DFT results

When CaGa2S4 (P21/c) is measured, the volume is 22.55 Å³/atom (270 K, diffraction).
Q: What does PET-OMat-S (machine-learned potential) give for CaGa₂S₄ (space group Cccm)?
A: The V/N is 23 Å3/atom.

Task: estimate the PBE result for lucabindiite (KAs₄O₆Cl).
Answer: calculated band gap Eg 3.1 eV

Task: estimate the PBE result for BaZrNi₁₀ (space group P6/mmm) ((0001) plane strained biaxially by -1%).
Answer: net magnetic moment μ 0.3 μB per atom

Task: estimate the MACE-MPA-0 (machine-learned potential) result for CuCo₂BiO₄ (space group C2/m).
Answer: K0 99 GPa

Q: What does PBEsol give for BaFe₂TiO₆ (space group R3)?
A: The net magnetic moment μ is 0.0 μB per atom.

Experimentally, CoFe (Pm-3m) has a volume of 11.66 Å³/atom (diffraction).
Q: What does EAM (force field) give for CoFe (space group Cmme)?
A: The V/N is 11 Å3/atom.

Q: What does PBEsol give for BaIn₂Si₂O₈ (space group P3̄)?
A: The V/N is 17 Å3/atom.

Task: estimate the PET-OMat-S (machine-learned potential) result for chalcopyrite AgGaS₂ ((001) plane strained biaxially by +3%).
Answer: strain energy per atom 6.752 meV atom⁻¹ and mean in-plane stress σ∥ (positive = tensile) 1.691 GPa

Measurements on unstrained SrTiO3 (Pm-3m) find a band gap of 3.2 eV (bulk).
Task: estimate the GW (G₀W₀@PBE) result for cubic perovskite SrTiO₃ (-0.5% [001] uniaxial strain).
Answer: calculated band gap Eg 3.3 eV

Task: estimate the r2SCAN+rVV10 result for Co2PdPtNi2 (space group P3m1).
Answer: calculated band gap Eg 0.0 eV

In the lab, Si0.75Ge0.25 (diamond-type random alloy, Fd-3m) shows a highest zone-centre phonon of 502 cm⁻¹ (film, 300 K, Raman scattering).
Task: estimate the PBE result for GeSi3 (space group P3m1) (+1.2% biaxial strain in the (0001) plane) (remark: without LO-TO splitting).
Answer: maximum zone-center phonon frequency (no LO-TO splitting) 471 1/cm

Task: estimate the LDA result for CuGaBr4 (space group C2/m) (+1% uniaxial strain along [010], other dimensions held).
Answer: calculated band gap Eg 0.2 eV